Calculated properties

According to r²SCAN+D3(BJ)-ATM, ordered ZrS1.5Se0.5 [C2/m] has an average volume per atom of 24.3 A^3/atom.

At the DFT (PBEsol) level, Rb2CdF6 [Fm-3m] shows an average volume per atom of 17.7 A^3/atom.

At the r2SCAN meta-GGA level, AgCuIn2Te4 [I-42m] (-2% (001) biaxial strain) shows an average volume per atom of 31.6 A^3/atom.

At the DFT (PBEsol) level, ordered Fe3Al0.5Ga0.5Si2 [I4/mmm] (uniaxial strain ε = +1.5% along [001]) shows an average volume per atom of 10.7 A^3/atom.

According to DFT (PBEsol), stannite CuZn2InS4 [I-42m] has an average volume per atom of 20.0 A^3/atom.

Measurements on Ag3AuSe2 (I4132) find a volume of 20.52 Å³/atom (diffraction). According to LAK, Ag3AuSe2 [R-3m] has an average volume per atom of 30.9 A^3/atom.

At the DFT (PBEsol) level, ordered Zn0.4Cd0.6S0.4Te0.6 [Imm2] shows an average volume per atom of 27.6 A^3/atom.

According to r2SCAN meta-GGA, PdAu3 [Pmm2] has an average volume per atom of 16.9 A^3/atom.

According to DFT (PBEsol), Al8P4As3Sb [P3m1] has an average volume per atom of 22.3 A^3/atom.

According to MACE-MPA-0 (machine-learned potential), ordered Ba0.5Ca0.5TiO3 [R3] has an average volume per atom of 13.5 A^3/atom.

According to DFT (PBEsol), ScIrFeGa [F-43m] has an average volume per atom of 14.0 A^3/atom.

At the r2SCAN meta-GGA level, Ti2V3Pd [R-3m] shows an average volume per atom of 14.9 A^3/atom.

At the PET-MAD-S 1.6+D3(BJ) (machine-learned potential) level, CsPb2F5 [I4/mmm] (uniaxial strain ε = -1.6% along [100]) shows an average volume per atom of 19.0 A^3/atom.

At the r²SCANh+SOC level, BiGaO3 [Cm] shows an average volume per atom of 13.0 A^3/atom.

As measured, unstrained CV2 (Pbcn) has a volume of 10.99 Å³/atom (diffraction). According to PET-MAD-S 1.6 (machine-learned potential), CV2 [P-3m1] (+2.4% uniaxial strain along [11-20]) has an average volume per atom of 10.9 A^3/atom.

At the OFR2 level, BaPdZn2 [R-3m] (+2.4% (0001) biaxial strain) shows an average volume per atom of 24.2 A^3/atom.